First-principles data

crystal & space group & case & method & volume [Å³ per atom] & experiment \\
\hline
vanadium pentoxide (V$_2$O$_5$) & Pmmn & uniaxial strain ε = +1% along [100] & DFT-LDA & 11.6 & unstrained V2O5 (Pmmn): volume = 12.65 Å³/atom (diffraction) \\
rock-salt NbC & Fm-3m & - & optB86b-vdW & 11.2 & volume = 11.16 Å³/atom (diffraction) \\
K3Cd2Cl7 & I4/mmm & - & DFT (PBE) & 30.1 & - \\
lutetium tantalum oxide LuTa$_3$O$_9$ & P2$_1$/m & biaxially strained by -1.5% in the (100) plane & DFT (PBEsol) & 11.9 & - \\
La$_2$Ag$_3$Pd$_3$Al$_4$ intermetallic & Amm2 & biaxially strained by -0.8% in the (100) plane & DFT (PBE) & 19.4 & - \\
Pd4Al3Ga & R3 & - & PET-MAD-S 1.6 (machine-learned potential) & 14.5 & - \\
Cd5S2Se2Te & I-4m2 & -1.5% uniaxial strain along [001] & PET-OMat-S (machine-learned potential) & 29.4 & - \\
manganese tin carbide Mn$_3$SnC & Pm-3m & biaxially strained by +2.4% in the (111) plane & DFT (PBEsol) & 11.7 & - \\
gallium aluminum indium selenide Ga$_2$AlInSe$_6$ & Cm & - & DFT (PBE) & 26.7 & - \\
PtNi$_3$GeSi$_3$ & Pm & uniaxial strain ε = -3% along [100] & SevenNet-l3i5 (machine-learned potential) & 13.2 & - \\
CSi3 & R3m & +2.4% biaxial strain in the (0001) plane & MEAM (force field) & 15.8 & - \\
barium scandium iridium silicide BaScIr$_6$Si$_4$ & P6/mmm & - & DFT (PBEsol) & 16.4 & - \\
2H-molybdenum ditelluride & P6$_3$/mmc & uniaxial strain ε = +0.5% along [11-20] & rev-vdW-DF2 & 25.7 & unstrained MoTe2 (P63/mmc): volume = 24.96 Å³/atom (diffraction) \\
WMoS4 & P-6m2 & - & PBE+D3(BJ) & 17.3 & - \\
indium gallium aluminum oxide In$_2$GaAlO$_4$ & P-3m1 & - & MACE-MPA-0 (machine-learned potential) & 13.0 & - \\
cadmium lead telluride Cd$_3$PbTe$_4$ & Amm2 & - & AM05 & 38.0 & - \\